DFT results

crystal	symmetry	theory	result	measured
monoclinic BaYAlSe4 (barium yttrium aluminum selenide)	No. 11	r²SCAN+rVV10	energy above the hull (EAH) 64 meV/atom; cohesive energy of the solid 4.87 eV per atom; D_calc 4.88 g/cm³	-
trigonal Ba3Fe2SnO9 (barium iron tin oxide)	No. 164	r²SCAN+U	N(EF) including spin-orbit coupling 0.18 per eV per atom	-
CdI2-type hafnium diselenide	-	GW (G₀W₀@r²SCAN)	calculated smallest direct band-gap energy Eg,dir 2.52 eV; quasiparticle residue at the top of the valence band 0.77; Z(CBM) 0.77; calculated band gap with SOC 1.32 eV; calculated lowest direct energy gap with spin–orbit effects 2.28 eV	smallest direct gap 2.02 eV (1T, reflectivity), band gap 1.13 eV
monoclinic bismuth titanium niobate (Bi3TiNbO9)	No. 4	r²SCAN shifted to the HSE06 gap + spin-orbit coupling	refractive index approximately perpendicular to (001) at a wavelength of 589 nm 2.47; refractive index along the b axis at 589 nm 2.49; refractive index n at 5° from [100] (λ = 589 nm) 2.54	-
triclinic C26H22N2O10S2	No. 2	r²SCAN+rVV10 shifted to the HSE06 gap	refractive index n at 27° from [100] (λ = 589 nm) 1.56; n(589 nm) at 34° from the b axis 1.95; principal refractive index at 589 nm (axis inclined 36° to c) 2.19	-
monoclinic Au5Sb (gold antimonide)	No. 12	r²SCAN	average QTAIM atomic volume of Au 18.8 Å3; average QTAIM atomic volume of Sb 18.6 Å3	-
rhombohedral Ba-Ir-Cu compound BaIrCu2	No. 160	r²SCAN	real part of the dielectric function at 633 nm 2.4; imaginary relative permittivity (2nk) at 633 nm 15	-
1T-hafnium disulfide	-	r²SCAN+rVV10	hole effective mass in the ab plane 2.6 m_e; hole effective mass along the c axis 0.33 m_e	-
TiTa2Mo6	P-31m	r²SCAN	V/N 16.1 Å3/atom	-
tetragonal ThAsSe	No. 129	r²SCAN	centre of gravity of the occupied As 4p states with respect to the Fermi energy -3.39 eV; Se 4p orbital occupancy per atom 4.5; centre of gravity of the occupied Se 4p states with respect to the Fermi energy -4.26 eV	-
orthorhombic Hf-Ta-Ru compound HfTa5Ru6	No. 65	r²SCAN	DOS(EF) 0.94 per eV per atom	-
monoclinic Ag4TeO5	No. 15	r²SCAN	hole effective mass mh* at 10° from [001] 4.6 m_e; effective hole mass parallel to b 5.7 m_e; mh* (10° from a*) 12 m_e	-
tetragonal CsSn2Cl5 (cesium tin chloride)	No. 140	r²SCAN+rVV10	bulk modulus divided by modulus of rigidity 1.59; speed of longitudinal sound waves 2.78 km s⁻¹; vt 1.62 km s⁻¹; average sound velocity 1.80 km s⁻¹; Debye temp. 173 K; minimum lattice thermal conductivity 0.35 W/(m K)	-
tetragonal ThMn2Si2 (thorium manganese silicide)	No. 139	r²SCAN	Si 3p orbital occupancy per atom 3.1; centre of gravity of the occupied Si 3p states with respect to the Fermi energy -3.23 eV	-
monoclinic Ti-Zn-Al compound Ti3Zn4Al2	No. 12	r²SCAN	compression modulus 119 GPa	-
trigonal Hf-Nb-Al compound Hf3NbAl2	No. 164	r²SCAN	maximum ρλ over the transport axes 20.5 ×10⁻¹⁶ Ω m²	-